First-principles data

crystal & symmetry & case & experiment & theory & remark & highest-frequency Γ mode without LO–TO splitting [cm-1] \\
\hline
β-Sn3N4 & P63/m & - & - & PBEsol+D3 & without LO-TO splitting & 769 \\
h-ScN & P63/mmc & - & ScN (Fm-3m): highest zone-centre phonon 340.7 cm⁻¹ (film, spectroscopic ellipsometry) & PBE & without LO-TO splitting & 497 \\
SiGe & P-3m1 & +2.4% biaxial strain in the (0001) plane, other dimensions held & Si0.5Ge0.5 (diamond-type random alloy, Fd-3m): highest zone-centre phonon 490 cm⁻¹ (film, 300 K, Raman scattering) & PBEsol & without LO-TO splitting & 463 \\
FeNi & Pm-3m & - & - & EAM (force field) & without LO-TO splitting & 265 \\
BaO6Ru2Sn & Imm2 & - & - & SevenNet-0 (machine-learned potential) & without LO-TO splitting & 596 \\
CdTiCl6 & - & sheet & - & PBEsol & without LO-TO splitting & 375 \\
Li5PO & F-43m & - & - & PBEsol & without LO-TO splitting & 889 \\
GeIrPtSi & Pm & - & - & PET-OMat-S (machine-learned potential) & without LO-TO splitting & 388 \\
Ag3Au5Sn8 & P-3m1 & - & - & PET-OMat-S (machine-learned potential) & without LO-TO splitting & 167 \\
CdTi2 & I4/mmm & - & - & PBE & without LO-TO splitting & 268 \\
Co2Fe3Ni & P4/mmm & - & - & PET-OMat-S (machine-learned potential) & without LO-TO splitting & 260 \\
GeO8SiSn2 & I-4 & - & - & rigid-ion Morse (force field) & without LO-TO splitting & 884 \\